Simulation summary

formula & symmetry & case & method & remark & result & observed \\
\hline
fragmentation of Ti(CH$_{3}$C(CH$_{2}$)CH$_{3}$)(CH$_{3}$)Cl$_{2}$ into Ti(CH$_{3}$)Cl$_{2}$ and CH$_{3}$C(CH$_{2}$)CH$_{3}$ (all adsorbed) on the aluminum-terminated (110) facet of Al$_{3}$Ti & - & - & harmonic transition-state theory on RPBE//rev-vdW-DF2 & the saddle is mainly another motion than the bond's breaking & log10 of the forward rate constant in s⁻¹ (200 °C) 4.6; log10 of the forward rate constant in s⁻¹ (300 °C) 6.0; log10 of the forward rate constant in s⁻¹ (400 °C) 7.0; log10 of the backward rate constant in s⁻¹ (300 °C, per site at unit coverages) 0.8 & - \\
W & Im-3m & Ta on W's site at the 1/2⟨111⟩ screw dislocation, Burgers vector 1/2⟨111⟩, line along ⟨111⟩, one defect per 8.2 Å of line & PBEsol & the same calculation in r2SCAN missed its lab check; only the best place tried, as it's hardly bound or is repelled & binding energy to the dislocation (positive if they attract) 0.00 eV & - \\
amorphous In-Ga-Zn-O (In:Ga:Zn = 10:1:1) & - & In atom (bonded to 5 O; 3.79 Å from the defect) at an O vacancy holding one H (charge -1; as H on metal; the missing O was bonded to 4 In; nearest metals In at 1.7 Å, In at 1.9 Å, In at 2.2 Å, In at 3.1 Å and In at 3.7 Å) & HSE06 on r2SCAN geometries & such values missed their lab check, which had only other elements; a learned potential made the glass; it may ionize in a larger cell; metals trap two of the electrons, and in HSE06 such forms are almost never as stable as charge +1 & quadrupole coupling C_Q of ¹¹⁵In 198 MHz & - \\
bare Mo(110) & - & reaction ZnEt2 → ZnEt* + Et* (ZnEt2 = diethylzinc), 1.12 nm² cell & r2SCAN+rVV10 & the saddle may be that of another motion & Zn-C distance at the transition state (a bond that the reaction breaks) 2.35 Å; lower bound on the transition state's imaginary frequency 68 cm-1 & - \\
initially clean Cu(111) after adsorption of 13.7 O atoms per nm² & - & A = 0.66 nm² per surface cell & r2SCAN+rVV10 & a rebuilt layer, which a real surface needn't reach; from a provisional projection & mean ICOHP of the intact back bonds to Cu before the modification (surface Cu bonded to 1 O of the added atoms) -0.83 eV; mean ICOHP of the intact back bonds to Cu after the modification (surface Cu bonded to 1 O of the added atoms) -0.77 eV & - \\
amorphous In-Ga-Zn-O (In:Ga:Zn = 2:2:1) & - & In atom (bonded to 5 O and 1 H; to 5 O without the defect; 1.83 Å from the defect) at interstitial H (charge -1; as H on metal; nearest metals Zn at 1.8 Å, In at 1.8 Å, Ga at 2.5 Å, Ga at 3.1 Å and In at 3.2 Å) & HSE06 on r2SCAN geometries & such values missed their lab check, which had only other elements; a learned potential made the glass; usually not the lowest form at this charge & quadrupole coupling C_Q of ¹¹⁵In 248 MHz & - \\
α-cristobalite SiO2(101) with 4.9 single silanols per nm² & - & reaction O-Zr(NMe2)3* + NH3 → O-Zr(NH2)(NMe2)2* + HNMe2 (co-reactant's ligand exchange; following O-H* + Zr(NMe2)4 → O-Zr(NMe2)3* + HNMe2; the grafted Zr is bonded to one O and one OH of the surface), 1.63 nm² cell & ωB97M-V//r2SCAN+rVV10 with a CCSD(T) cluster correction & r2SCAN+rVV10 missed its lab check on barriers; a barrierless path may exist; a lower path may exist & activation barrier (from the adsorbed state) 1.21 eV; transition-state energy (relative to the separated reactants) 0.42 eV & - \\
amorphous InGaO_x (In/Ga = 2/1) & - & In atom (bonded to 6 O; 3.76 Å from the defect) at interstitial H (charge -1; as H on metal; nearest metals In at 1.8 Å, In at 2.2 Å, Ga at 2.3 Å, In at 2.6 Å and Ga at 3.5 Å) & LAK on r2SCAN geometries & such values missed their lab check, which had only other elements; a learned potential made the glass; usually not the lowest form at this charge & quadrupole coupling C_Q of ¹¹⁵In 278 MHz & - \\
reaction Al(C2H5)(acac)* → Al(acac)* + C2H5* on Al/Sc-terminated Al3Sc(111) & - & acac: acetylacetonate & harmonic transition-state theory on optB88-vdW//rev-vdW-DF2 & the same calculation in rev-vdW-DF2 missed its lab check on barriers & log10 of the forward rate constant in s⁻¹ (200 °C) 2.0; log10 of the forward rate constant in s⁻¹ (300 °C) 4.0; log10 of the forward rate constant in s⁻¹ (400 °C) 5.4; log10 of the backward rate constant in s⁻¹ (300 °C, per site at unit coverages) 7.9 & - \\
argutite (GeO$_{2}$) & - & - & PBEsol (partly with r2SCAN force constants) + Boltzmann transport (3- and 4-phonon and isotope scattering) & not checked against measurements & lattice thermal conductivity at 300 K (perpendicular to c) 37.2 W/(m K); lattice thermal conductivity at 300 K (along c) 60.5 W/(m K) & GeO2 (P42/mnm): thermal conductivity 52.9 W/(m K) (film, 1100 nm, along c, 300 K, time-domain thermoreflectance) \\
wurtzite AlN & P63mc & C on N's site next to a vacancy of N, charge +2, atom: N with 5 Al at 1.93 to 2.20 Å, 4.8 Å from the defect & PBEsol ΔSCF on r2SCAN geometries & such values missed their lab check & core-level N 1s binding-energy shift (relative to the perfect crystal) 1.35 eV & - \\
gaseous Mo(CO)3(PF3)⁻ & - & doublet, anion of: tricarbonyl(trifluorophosphine)molybdenum & ωB97X-D3(BJ) & - & zero-point energy 0.937 eV & - \\
β-ZrF$_{4}$ (100) surface & - & ligand transfer F* + AlCl(CH3)2 → CH3* + AlFCl(CH3), which hands CH3 to a top Zr atom (originally bonded to 6 F; already with 2 CH3 in place of as many F), A = 1.54 nm² per surface cell & rev-vdW-DF2//r2SCAN+rVV10 & r2SCAN+rVV10 missed its lab check on barriers; a higher saddle may lie on the way; a lower path may exist; the barrier may be largely the molecule's release from another site; the saddle may be that of another motion; this method's largest rise lies between other states & activation barrier (from the adsorbed state) 1.86 eV; transition-state energy (relative to the separated reactants) 0.60 eV; reverse barrier (from an intermediate) 1.01 eV & - \\
monoclinic ZrO$_{2}$(-111), hydroxylated (4.5 bridging OH per nm²) & - & reaction C4H9O2* + H2O → C4H10O2 + OH* at a full inhibitor layer of butanal (bound by butanal + H* → C4H9O*; 3.0 per nm²), supercell area 1.33 nm², p$_{gas}$ = 10 Pa & transition-state theory on r2SCAN+rVV10 & this method missed its lab check on layers' densities and losses; a higher saddle may lie on the way & Arrhenius activation energy of the reaction from the adsorbed state (250 °C) 1.25 eV; log10 of the prefactor of the reaction from the adsorbed state in s⁻¹ (250 °C) 12.4; log10 of the rate constant of the reaction from the adsorbed state in s⁻¹ (250 °C) 0.4; log10 of the reverse rate constant in s⁻¹ (250 °C) 11.3; log10 of the reaction probability per collision (250 °C) -11.2 & - \\
β-Si3N4(0001) with 6.0 NH2 and 6.0 NH per nm² & - & C atom (bonded to 3 H and N; one of 6 alike) of intact adsorbed Al(NMe2)3, coverage 0.67 per nm² & r2SCAN ΔSCF on r2SCAN+rVV10 geometries & its lab check passed, but had no case like this & core-level C 1s binding energy (from the vacuum level of the adsorbate-free surface, calibrated to one measured line) 288.99 eV & - \\
non-crystalline InGaZnO$_{4}$ & - & O atom (bonded to 2 Ga and 1 Zn; 3.23 Å from the defect) at interstitial H (charge -1; as a hydroxyl; nearest metals Ga at 2.3 Å, Ga at 2.5 Å, Zn at 2.8 Å, In at 2.9 Å and In at 3.0 Å) & HSE06 on r2SCAN geometries & such values missed their lab check; a learned potential made the glass; it may ionize in a larger cell; metals trap two of the electrons, and in HSE06 such forms are almost never as stable as charge +1; includes a lasting rearrangement of the glass & quadrupole coupling C_Q of ¹⁷O -3.74 MHz & - \\
interstitial C at the asymmetric 86° grain boundary (8 -9 1 5)/(4 -3 -1 -15) in hcp Ru & - & site ranked 80 of 84 from the most stable by a learned potential, 0.97 solute atoms per nm² & PBEsol & not checked against measurements & segregation energy from its most stable site in bulk Ru (negative if bound) 0.95 eV & - \\
hydroxylated α-Al$_{2}$O$_{3}$(0001) with a bridging OH density of 15.3 nm⁻² & - & band of the O-H stretch of OH bonded to two Al (the lower in wavenumber of 2 such; one mode per cell) at the reacting site before the step O-H* + SiCl4 → O-SiCl3* + HCl, A$_{cell}$ = 1.4 nm² & PBEsol & not checked against measurements & infrared intensity (per cell, field normal to the surface) 6.8 km/mol & - \\
gaseous Mo(CO)3(NH3) & - & name: amminetricarbonylmolybdenum & ωB97X-D3(BJ) & - & shortest Mo-C distance (center to ligand) 1.900 Å; longest Mo-C distance (center to ligand) 1.942 Å; Mo-N distance 2.332 Å; smallest C-Mo-C angle 85 degrees; largest C-Mo-C angle 86 degrees; smallest C-Mo-N angle 103 degrees & - \\
splitting of surface-bound SiH$_{3}$N(C(CH$_{3}$)(NCH(CH$_{3}$)$_{2}$))(CH(CH$_{3}$)$_{2}$) into surface-bound SiH$_{3}$ and N,N'-diisopropylacetamidinate fragments on the Si-terminated (111) face of NiSi$_{2}$ & - & iPr-amd: N,N'-diisopropylacetamidinate & r2SCAN+rVV10//rev-vdW-DF2 & the same calculation in rev-vdW-DF2 missed its lab check & activation barrier from the adsorbed reactant 0.26 eV; energy of the transition state relative to the gas-phase reactant -0.42 eV & - \\
Rh(C$_{2}$H$_{4}$)$_{2}$(acac) on Rh(211) & - & acac: acetylacetonate & RPBE//rev-vdW-DF2 & the same calculation in rev-vdW-DF2 missed its lab check & adsorption energy (negative if bound) -0.04 eV; formation energy (against Rh(s), CH4(g), H2O(g) and H2(g)) 11.23 eV & - \\
NiSi & Pnma & $\mathrm{Pt_{Si}}$ center & PBEsol & not checked against measurements & formation energy relative to that of Pt's most stable site (extreme Ni-rich limit, where a native defect costs no energy) 0.17 eV; formation energy relative to that of Pt's most stable site (extreme Si-rich limit, where a native defect costs no energy) 4.30 eV; formation energy relative to that of Pt's most stable site (chemical potentials midway between their two extremes) 2.23 eV & - \\
gaseous tetramethoxotin (Sn(OMe)4) & - & C atom (bonded to 3 H and O; one of 4 alike), isolated, in vacuum & PBEsol ΔSCF on r2SCAN+rVV10 geometries & - & core-level C 1s binding energy (from the vacuum level, calibrated to one measured line) 292.02 eV; core-level C 1s binding-energy shift (relative to C bonded to 4 H in gaseous CH4) 1.18 eV & - \\
an isolated pair of neutral V and Sr atoms & - & lowest electronic state found, relative to the separate atoms & scalar-relativistic r2SCAN & not checked against measurements; r2SCAN's free V atom has a configuration that isn't the lowest in CCSD(T) & interaction energy (1.5 Å apart) 14.62 eV; interaction energy (1.6 Å apart) 9.389 eV; interaction energy (1.8 Å apart) 3.669 eV; interaction energy (2 Å apart) 1.232 eV; interaction energy (2.2 Å apart) 0.114 eV; interaction energy (2.4 Å apart) -0.407 eV & - \\